First-principles data

Compound, Symmetry, System, experimental value, Functional, Remark, Computed E_g [eV]
InAlPAs, R3m, -, -, TPSSh, -, 1.96
As3Ga3InN, Pm, -, -, r²SCAN+D3(BJ), -, 0.00
As2BaMgSr, Cmc21, at p = 1.5 GPa, -, HISS+SOC, -, 1.64
ordered CdSe0.6Te0.4, Imm2, -, "CdSe0.6Te0.4 (hexagonal, P63mc): band gap 1.55 eV (film, optical absorption)", PBEsol, -, 0.39
Cl3K2Tl, Immm, under biaxial strain of +1% in the (100) plane, -, LDA, -, 3.74
Au3Bi2Ga, I4/mmm, lattice parameters set to Au3SnBi2 values, -, HSE06, -, 0.00
CaF6Mn, R-3, under biaxial strain of +1% in the (0001) plane, -, HISS, -, 6.83
Mg2SnSiP4, I-4, -, -, HSE06, -, 2.36
Al4GaN2P3, I-4m2, -, -, LDA, -, 0.00
O2Pb, Pnma, -, "O2Pb (β, P42/mnm): optical gap 1.7 eV", HSE06, doubtful, 0.57
HfPtNiGa, P-6m2, -, -, HSE06, -, 0.00
AlCaCu2, R-3m, -, -, rev-vdW-DF2, -, 0.00